Calculated properties

[DFT (PBEsol)] VNi3Si2 (P-6m2): mean atomic volume = 11.4 Å^3/atom
[vdW-DF] AlBiS (Cmc21), (001) biaxial strain, ε = -1%: mean atomic volume = 29.2 Å^3/atom
[MACE-MPA-0 (machine-learned potential)] ordered Cd0.25Hg0.75S0.25Te0.75 (Amm2): mean atomic volume = 34.2 Å^3/atom
[DFT (PBEsol)] Ti9Al3CN2 (P-3m1): mean atomic volume = 13.8 Å^3/atom
[PET-MAD-S 1.6 (machine-learned potential)] NbP2 (C2/m), (010) biaxial strain, ε = -1%: mean atomic volume = 15.9 Å^3/atom
[DFT (PBEsol)] Pb2BeSTe2 (I4/mmm), at a pressure of 4.5 GPa: mean atomic volume = 26.0 Å^3/atom
[DFT (r2SCAN)] ordered NaLiMg0.5Zn0.5Te2 (Cm), +2.4% axial strain in the [010] direction: mean atomic volume = 27.5 Å^3/atom
[MACE-MPA-0 (machine-learned potential)] MnNiSi4 (P4/mmm): mean atomic volume = 13.0 Å^3/atom
[DFT (PBEsol)] Hf2ZrNi4As4 (I-42m): mean atomic volume = 16.9 Å^3/atom
[DFT (PBEsol)] Sr2RuFeO6 (C2/m), -1% uniaxial strain along [100] (remark: doubtful): mean atomic volume = 11.4 Å^3/atom
[DFT (PBEsol)] CuCo5 (Cmmm), (100) biaxial strain, ε = +2.25%: mean atomic volume = 10.7 Å^3/atom
[MACE-MPA-0 (machine-learned potential)] HfTi2PdNi3P4 (Pm): mean atomic volume = 14.4 Å^3/atom
[DFT (LDA)] Sr4Cd3Ga (Pmm2): mean atomic volume = 30.6 Å^3/atom
[optPBE-vdW] LuAlH6 (R-3m), at a pressure of 2 GPa: mean atomic volume = 8.0 Å^3/atom
[BEEF-vdW] tungsten bronze K2LaNb5O15, (001) biaxial strain, ε = -3.6%: mean atomic volume = 13.2 Å^3/atom
[DFT (r2SCAN)] Zn3Lu4Ga (P4/mmm): mean atomic volume = 20.8 Å^3/atom
[rigid-ion Morse (force field)] BaSnO3 (R-3): mean atomic volume = 16.2 Å^3/atom; vs experiment: BaSnO3 (Pm-3m): volume 13.87 Å³/atom (diffraction)
[r2SCAN+D3(BJ)] ZrSe2 (R-3m): mean atomic volume = 26.2 Å^3/atom
[DFT (PBEsol)] Ti5Co4Al (P4/mmm), (110) biaxial strain, ε = -3%: mean atomic volume = 12.9 Å^3/atom
[DFT (PBEsol)] Ti2MoGe2Si4 (C222): mean atomic volume = 14.1 Å^3/atom
[PET-MAD-S 1.6 (machine-learned potential)] BaCaZnS3 (Cmcm): mean atomic volume = 24.6 Å^3/atom
[rSCAN] Rb4BeAsP (R3m): mean atomic volume = 37.5 Å^3/atom
[PET-OMat-S (machine-learned potential)] InGaAl4Sb2As4 (C2/m): mean atomic volume = 21.7 Å^3/atom
[MACE-MPA-0 (machine-learned potential)] V3Ga (P63/mmc): mean atomic volume = 13.8 Å^3/atom